We ran PBE on the (0001) surface plane of Cr₂CN (P-3m1, No. 164) (8.1 Å thick layer) and found that its work function φ is 4.16 eV. We ran HSE06@PBE on the (010) surface plane of Ga₂AlAs₃ (Imm2, No. 44) (6.0 Å thick layer) and found that its theoretical energy band gap is 0.94 eV. When AsI₃ (R-3, No. 148) is calculated with PBE+D3(BJ) (remark: doubtful), the harmonic mean of the directional hole effective masses is 0.991 m₀ and the Poisson's ratio (Voigt–Reuss–Hill average) is 0.231. When the (11-20) surface plane of InGaNAs (P3m1, No. 156) (3.8 Å thick layer) is calculated with PBEsol, the mean NN distance is 2.030 Å, the film thickness (nucleus to nucleus) is 2.957 Å and the shortest interatomic distance is 1.831 Å. We ran LDA on Te_{Se} (site 2 of 6) in MgCd₄ZnSe₆ (Pm, No. 6) (substituted fraction x = 1/12) and found that its lattice constant a is 7.298 Å, its b lattice parameter is 4.206 Å, its c lattice constant is 10.33 Å, its mean dopant–neighbour distance over the 4 closest atoms is 2.728 Å and its per-atom volume change ΔV/V0 is 1.724 %. When the (100) surface plane of low cristobalite (SiO₂) (7.5 Å thick layer) is calculated with HSE06, the theoretical minimum direct band gap is 7.433 eV. In the lab, bulk SiO2 (P42/mnm) shows an optical gap of 8.75 eV (single crystal, 290 K, optical absorption threshold). We ran PET-OMat-S (machine-learned potential) on InTe (Fm-3m) and found that its mean atomic volume is 31.1 Å3/atom. As measured, it has a volume of 29.22 Å³/atom (diffraction). When neutral In_{Al} (site 2 of 2) in ordered In₀.₅Al₁.₅O₃ (R-3, No. 148) (supercell size: 30 atoms, reference: pure elements) is calculated with PBE (remark: doubtful: it includes the strain energy of another functional's geometry), the energy of formation is 5.44 eV. When YTaSe₅S (Pm, No. 6) is calculated with SevenNet-0 (machine-learned potential) (remark: doubtful: it includes the strain energy of another functional's geometry), the energy of mixing ΔE_mix (reference states: YTaS₆ and YTaSe₆, both in space group Pm) is 11.26 meV atom⁻¹. When the (100) surface plane of TiAl3-type NbGa₃ (5.7 Å thick layer) is calculated with PBE, the mean NN distance is 2.713 Å, the film thickness (nucleus to nucleus) is 3.951 Å and the shortest interatomic distance is 2.619 Å. When the (110) surface plane of c-BN (5.1 Å thick layer) is calculated with revTPSS, the CBM depth below vacuum is 3.83 eV. In the lab, BN (cubic, F-43m) shows an electron affinity of -0.3 eV. When InGa2Al3P6 (Cm) is calculated with PBEsol, the mean atomic volume is 21.1 Å3/atom. We ran PBEsol on a sheet of ZrTe2 and found that its theoretical energy band gap is 0.00 eV. When In2GaSb3 (Imm2) is calculated with r2SCAN, the lattice constant a is 4.535 Å, the b lattice parameter is 13.60 Å, the c lattice constant is 6.419 Å, the D_calc is 5.574 g cm⁻³, the mean NN distance is 2.720 Å and the shortest interatomic distance is 2.659 Å. When the (110) surface of NiSi2 (Fm-3m) (5.8 Å film) is calculated with PBE, the surface energy is 1.26 J/m2. When neutral As_{Sb} in Ga₃Al₃As₅Sb (P3m1, No. 156) (48 atoms/cell) is calculated with HSE03, the theoretical maximum bandgap in the neighbourhood of the Fermi energy is 0.777 eV and the theoretical occupied-unoccupied gap is 0.777 eV. We ran SCAN on a nanosheet of Bi₃SbSe₆ and found that its ionization potential (IP) is 5.92 eV. When Ga₂Al₂SiO₈ (C2/m, No. 12) is calculated with LDA, the harmonic mean of the directional hole effective masses is 3.341 m₀. We ran LDA on the (11-20) surface plane of GaAl₄As₃Sb₂ (R3m, No. 160) (4.2 Å thick layer) and found that its CBM depth below vacuum is 3.82 eV. We ran LDA on the (110) surface plane of zinc blende GaAs (F-43m, No. 216) (10.0 Å thick layer) and found that its CBM depth below vacuum is 4.31 eV. When the (110) surface of GaAs (F-43m) is measured, the electron affinity is 4.07 eV (single crystal, (110) face, photoelectric threshold minus gap). When a sheet of Si2AsP is calculated with PBE (remark: doubtful), the ionization potential (IP) is 5.73 eV. We ran r2SCAN on the (001) surface of rock-salt YAs (Fm-3m) (14.6 Å film) (remark: doubtful: it includes the strain energy of another functional's geometry) and found that its surface energy is 0.75 J/m2. We ran PBEsol on neutral Alᵢ in Al₃PAs₂ (I-4m2, No. 119) (30 atoms/cell) and found that its theoretical maximum bandgap in the neighbourhood of the Fermi energy is 1.109 eV and its theoretical occupied-unoccupied gap is 0.000 eV. We ran r2SCAN on a slab cut parallel to the (010) plane of TiVS₂ (around 12 Å in thickness, indices relative to the ordered structure's axes, outermost Ti exchanged for Hf) and found that its work function φ is 3.68 eV. When the (100) surface plane of ZrGa₃ (I4/mmm, No. 139) (7.8 Å thick layer) is calculated with PBE, the electronic density of states near the Fermi level (within about 0.2 eV) is 0.683 states/eV per atom. We ran PBE on KAgIn2Se2 (P-3m1) and found that its lattice constant a is 4.066 Å, its c lattice constant is 11.48 Å, its D_calc is 5.402 g cm⁻³, its mean NN distance is 2.925 Å and its shortest interatomic distance is 2.812 Å. We ran EAM (force field) on the (10-10) surface of Ti (P6/mmm) (5.1 Å film) and found that its surface energy is 1.19 J/m2. Experimentally, Ti (phase not stated) has a mean surface energy of 1.69 J/m² (solid-vapor, at the melting point). When FeNiB₂ (Pmn2₁, No. 31) is calculated with RPBE (remark: doubtful), the electronic density of states near the Fermi level (within about 0.2 eV) is 0.289 states/eV per atom. We ran PBEsol on Pd substituting for Cu (16-fold site) in LuCu5 (F-43m) (1 in 20) and found that its electronic density of states near the Fermi level (within about 0.4 eV) is 0.493 states/eV per atom. When the (100) surface of NaLiGa2Te4 (I-4) (10.1 Å film) is calculated with HSE06@PBE, the theoretical energy band gap is 2.33 eV. We ran PBE on neutral Pᵢ in ordered AlP₀.₂As₀.₈ (R3m, No. 160) (30 atoms/cell) (remark: doubtful) and found that its net μ_spin per cell is 0.421 μB and its largest atomic spin magnetic moment is 0.050 μB. When the (100) surface of WMo (Cmmm) (9.4 Å film) is calculated with revPBE, the work function φ is 3.86 eV.